DFT results

Compound  Symmetry  Functional  Result  measured
F1 Rb1  P6_3/mmc, No. 194  GGA-PBE  Hill-averaged shear modulus G_H 5.83 GPa; polycrystalline Young's modulus (Hill) 15.93 GPa; total energy with respect to the NaCl-type structure 30.85 meV per atom; ν_VRH 0.367; v_L (polycrystal) 3.019 km/s  F1 Rb1 (Fm-3m): shear modulus = 12.7 GPa (single crystal, Voigt-Reuss-Hill average of single-crystal constants); F1 Rb1 (NaCl structure, Fm-3m): Young's modulus = 33.35 GPa (polycrystal, 298 K, Voigt-Reuss-Hill average of single-crystal constants, from single-crystal elastic constants); F1 Rb1 (rock salt, Fm-3m): Poisson's ratio = 0.299 (295 K, Hill average of single-crystal constants, ultrasonic pulse), longitudinal speed of sound = 3.416 km/s (295 K, Hill average of single-crystal constants, ultrasonic pulse)
GaIn2Sb3  P3m1  PET-OMat-S (machine-learned potential)  Hill-averaged shear modulus G_H 18.05 GPa; polycrystalline Young's modulus (Hill) 46.46 GPa; elastic stiffness constant C11 62.89 GPa; elastic stiffness constant C12 24.63 GPa; elastic stiffness constant C13 19.60 GPa; elastic stiffness constant C33 73.81 GPa  -